Computed values

At the HSE06@PBE level, trigonal AlB2P3 (P3m1) (-0.5% uniaxial strain along [0001]) shows a calculated band gap E_g of 1.01 eV.

According to PBEsol, hexagonal Al2InGaO6 (P-6m2) (remark: doubtful: it includes the strain energy of another functional's geometry) has a ΔH_f of -2.06 eV atom⁻¹.

According to HSE03, orthorhombic YScAl2N4 (Pmm2) (-3% biaxial strain in the (001) plane, other dimensions held) has a calculated band gap E_g of 1.47 eV.

At the rigid-ion Morse (force field) level, B-type gadolinium oxide (-1.2% biaxial strain in the (001) plane) shows a cell volume per atom of 14.5 Å^3/atom. Experiment gives unstrained Gd2O3 (Ia-3) a volume of 15.70 Å³/atom (diffraction).

At the LDA level, hcp Co (P63/mmc) shows an elastic stiffness c44 of 119.3 GPa, a maximum local spin moment of 1.490 Bohr magnetons, a polycrystalline Poisson's ratio ν (Hill average) of 0.292, a longitudinal acoustic velocity (polycrystalline average) of 6.771 km s⁻¹, a transverse wave speed c_T in a polycrystalline solid of 3.670 km s⁻¹ and a Debye temperature (elastic) of 565.9 K. Measurements on Co (P63/mmc) find a C44 of 75.3 GPa, an ordered moment of 1.72 μB (for Co, 0 K, neutron diffraction), a Poisson's ratio of 0.32 (single crystal, Voigt-Reuss average of measured single-crystal constants), a longitudinal speed of sound of 5.88 km/s (293 K), a transverse speed of sound of 3.1 km/s (293 K) and a Debye temperature of 452 K (hcp, 0 K, calorimetric).

According to LDA, trigonal SnSeTe (P-3m1) (on the lattice of MoSeTe) has a density of states within about 0.2 eV of the Fermi energy of 0.575 states/eV per atom.

At the PET-OMat-S (machine-learned potential) level, Zr8N5 (P-4m2) shows a lowest q = 0 optical phonon frequency ν_opt (minus sign if imaginary) of 115.7 cm-1.

At the HSE06@PBE level, monoclinic CdZn2O3 (Cm) (+2.25% uniaxial strain along [100]) shows a calculated direct band gap of 1.725 eV.